formula	space group	case	method	result	experiment
Re2Pd	P-3m1	no spin	DFT (r2SCAN)	ΔEf -0.01 eV atom⁻¹	-
AuNa3Te2	R-3c, rhombohedral	-	hybrid DFT (HSE06)	calculated bandgap energy 2.73 eV	-
SrPtO3	P63/mmc	-	hybrid DFT (HSE06)	calculated direct band gap 3.86 eV; D_calc 7.82 g cm⁻³; energy above the convex hull of competing phases 106 meV per atom	-
AlMn2	I4/mmm, tetragonal	-	DFT (r2SCAN)	calculated bandgap energy 0.00 eV	-
La3Pt2	R-3, rhombohedral	-	DFT (r2SCAN)	ΔEf -1.05 eV atom⁻¹	-
SrTl	Pm-3m, cubic	-	DFT (r2SCAN)	calculated bandgap energy 0.00 eV	-
CGe2Ir3Ta3	P6_3/mcm, hexagonal	-	DFT (r2SCAN)	ΔEf -0.36 eV atom⁻¹	-
KLa2S5V	I4/mcm, tetragonal	-	DFT-PBE	largest atomic magnetic moment 1.37 μ_B; saturation magnetic polarisation Js 0.00 T; modulus of the electron spin polarization P(EF) 0.0 %; energy of the lowest non-ferromagnetic order relative to the ferromagnetic state -1.4 meV per magnetic atom	-
cubic boron arsenide	-	-	r2SCAN+rVV10	average volume per atom 13.6 A^3/atom	volume 13.63 Å³/atom (diffraction)
CeNi2Ge2	I4/mmm	-	PBEsol with Hubbard-I f levels	DFT+Hubbard-I bandgap, when zero or bounded by a 4f state 0.0 eV	-
Li3Tl	Fm-3m	-	DFT (r2SCAN)	D_calc 5.11 g cm⁻³; energy above the convex hull of competing phases -6 meV per atom; energy of cohesion 1.96 eV atom⁻¹; density of states at the Fermi level 0.36 per eV per atom	-
MoO5Si	P4/nmm, tetragonal	-	hybrid DFT (HSE06)	calculated bandgap energy 3.25 eV	-